DFT results

Q: What does CHGNet 0.3.0 (machine-learned potential) give for a neutral monovacancy in phosphorus (Cmce) (48 atoms per supercell, pure elements as reference) (remark: doubtful: it includes the strain energy of another functional's geometry)?
A: The ΔE_f is 0.25 eV.

Q: What does DFT-PBE give for the neutral niobium vacancy in ordered NaTa0.5Nb0.5O3 (R-3) (40-atom simulation cell)?
A: The total spin moment per cell is 4.999 Bohr magnetons and the maximum site-projected spin moment is 0.491 Bohr magnetons.

Q: What does DFT-PBEsol give for the neutral oxygen vacancy (next to 3 Mg and 1 Zn) in ordered Mg0.5Zn0.5O (P3m1) (36 atoms per supercell, pure elements as reference)?
A: The ΔE_f is 5.40 eV.

Q: What does DFT-PBE give for a slab model of the (100) surface of hafnia (with a thickness of about 10 Å)?
A: The VBM depth below vacuum is 7.70 eV.

Task: estimate the DFT-PBEsol result for carbon at the nitrogen position (site 3 of 4) in Al2Sc5N7 (I-4m2) (with 14.3% carbon).
Answer: lattice constant a 3.339 Å, unit cell dimension c 33.64 Å, average distance from the impurity site to the 4 nearest atoms 2.110 Å and volume change per atom 2.192 %

Q: What does DFT (LDA) give for the (10-10) surface of niobium gallium carbide (P63/mmc) (8.0-Å-thick slab)?
A: The N(E) within ~0.2 eV of E_F is 0.664 states/eV per atom.

Task: estimate the DFT (LDA) result for ordered K1.5Na0.5Se (P-4m2).
Answer: V/N 32.3 Å^3/atom

Q: What does DFT (LDA) give for the (0001) surface of 2H-silver (9.5-Å-thick slab)?
A: The N(E) within ~0.2 eV of E_F is 0.302 states/eV per atom.

Q: What does DFT-PBE give for ordered In0.25Ga0.75Sb (P-43m) (remark: doubtful)?
A: The Hill shear modulus is 17.38 GPa, the E_Hill is 45.88 GPa, the highest Γ-point phonon frequency of the simulation cell is 188.4 cm-1, the Poisson's ratio (Voigt–Reuss–Hill average) is 0.320, the hardness (Vickers, empirical estimate) is 2.624 GPa and the longitudinal sound velocity v_l (polycrystalline) is 3.512 km s⁻¹.

Task: estimate the r2SCAN+D3(BJ) result for ordered Ga0.2Al0.8Sb (Imm2) (remark: doubtful: it includes the strain energy of another functional's geometry).
Answer: ΔH_f -0.23 eV per atom

Task: estimate the MEAM (force field) result for the (110) surface of NiCu (C2/m) (9.6-Å-thick slab).
Answer: E_surf 1.75 J m-2

Task: estimate the PET-OMat-S (machine-learned potential) result for a neutral silicon-on-cobalt antisite in CoNiSi4 (P4/mmm) (24 atoms per supercell, pure elements as reference).
Answer: ΔE_f 3.82 eV

Task: estimate the r2SCAN+D3(BJ) result for boron at the nitrogen position in ZrMoN2 (P-6m2) (substitution level 1/18).
Answer: substitution energy 1.07 eV

Q: What does DFT-PBEsol give for ordered Cd0.25Mg0.75Se0.25Te0.5S0.25 (Pmm2)?
A: The V/N is 28.9 Å^3/atom.

Q: What does DFT-PBEsol give for ordered Ta0.5Nb0.5 (P21/m)?
A: The B_0 is 197 GPa.

Q: What does PBE+D3(BJ) give for gallium(II) sulfide (P-6m2)?
A: The V/N is 21.7 Å^3/atom.
Experimentally, GaS (P63/mmc) has a volume of 21.57 Å³/atom (diffraction).